DFT results

crystal  symmetry  case  theory  remark  result  experimental value
ordered MnSe0.25Te0.75  P4mm  -  r²SCAN+rVV10  -  largest spin moment on one atom 4.018 μB  -
KCaCoF6  P1  -  r2SCAN  -  largest spin moment on one atom 3.240 μB  -
PVO4  Cmmm  on the lattice of PNbO4  HSE06  doubtful: the k-mesh, or the interpolation on it, may be too coarse  largest spin moment on one atom 1.006 μB  unstrained PVO4 (Cmcm): ordered moment 0.8 μB (for V, 2 K, neutron powder diffraction)
Ta4Ni2C  Fd-3m  -  PBE  -  largest spin moment on one atom 0.000 μB  -
CrSi  F-43m  -  SCAN  -  largest spin moment on one atom 2.571 μB  -
chromium sulfide bromide  Pmmn  -  r2SCAN  -  largest spin moment on one atom 2.816 μB  ordered moment 3.09 μB (orthorhombic FeOCl-type, for Cr, 1.8 K, neutron powder diffraction)
Ba2TiRuO6  P4/mmm  -0.5% biaxial strain in the (001) plane  TPSS  doubtful  largest spin moment on one atom 0.710 μB  -
Y3Mn4Ga4  Immm  -  PBE  -  largest spin moment on one atom 3.130 μB  -
Li2MnTiF8  I-4  -  r2SCAN  -  largest spin moment on one atom 4.620 μB  -
Co3Zn2O8  P63mc  -1% biaxial strain in the (0001) plane  PBEsol  -  largest spin moment on one atom 0.599 μB; energy relative to the unstrained cell 2.413 meV/atom; mean in-plane stress, positive in tension -3.463 GPa  -
Li2MnCl4  Fmmm  -  PBEsol  -  largest spin moment on one atom 4.529 μB  -
Ru3Ir2Co  C2/m  -1% biaxial strain in the (100) plane  PBEsol  doubtful  largest spin moment on one atom 0.122 μB  -